Ba2YMoO6 (Immm); r²SCAN+U; calculated minimum direct band gap: 0.79 eV
Ba2SiTeS3 (P21/m); HSEsol; calculated minimum direct band gap: 3.24 eV; calculated band gap including spin-orbit coupling: 3.00 eV; crystal density: 4.28 g cm⁻³; energy relative to competing phases: 19 meV per atom
Cs2HfS3 (C2/m); DFT-PBE; volume per atom: 39.2 A^3/atom
Fe5Ir3 (Im-3m); DFT-r2SCAN; maximum on-site magnetic moment: 3.26 μ_B; saturation magnetization: 2.03 T; absolute DOS spin polarization at EF: 43 %; magnetic energy difference ΔE = E_other − EFM (lowest-energy other order): 59 meV per magnetic atom
KNaO (P4/nmm), start: HSE06; derived from G0W0@HSE06; band gap increase from HSE06 to G0W0: 1.42 eV
CeMgF6 (Fm-3m); r²SCAN+rVV10; volume per atom: 17.7 A^3/atom
Sr2CoRuO6 (Cmc21); r²SCAN+U; magnetic moment per atom: 0.00 Bohr magnetons per atom
Cs2AgBiF6 (Fm-3m); DFT-HSE06; calculated band gap Eg: 4.27 eV
Ca3Bi2Br6 (R-3m); vdW-DF-cx; magnetic moment per atom: 0.00 Bohr magnetons per atom
SrCN2 (I4/mcm); DFT-r2SCAN; volume per atom: 14.0 A^3/atom [experiment: SrCN2 (R-3m): volume = 17.12 Å³/atom (293 K, diffraction)]
Cs2TlLuF6 (P21/c); DFT-r2SCAN; volume per atom: 21.8 A^3/atom
tetragonal MnFeAs; DFT-r2SCAN; crystal density: 7.03 g cm⁻³; cohesive energy (E_coh): 3.88 eV per atom; D(EF): 0.339 per eV per atom
MnB2O4 (C222); r²SCAN+U; crystal density: 4.08 g cm⁻³; energy relative to competing phases: 228 meV per atom
MnTiI2Cl2 (P-3m1); r²SCAN+U+rVV10; calculated band gap Eg: 1.58 eV
Ac2Te2Se (R-3m); DFT-HSE06; calculated band gap Eg: 2.02 eV
ZnHf(BO3)2 (P-31c); DFT-PBE; crystal density: 5.84 g cm⁻³; cohesive energy (E_coh): 6.36 eV per atom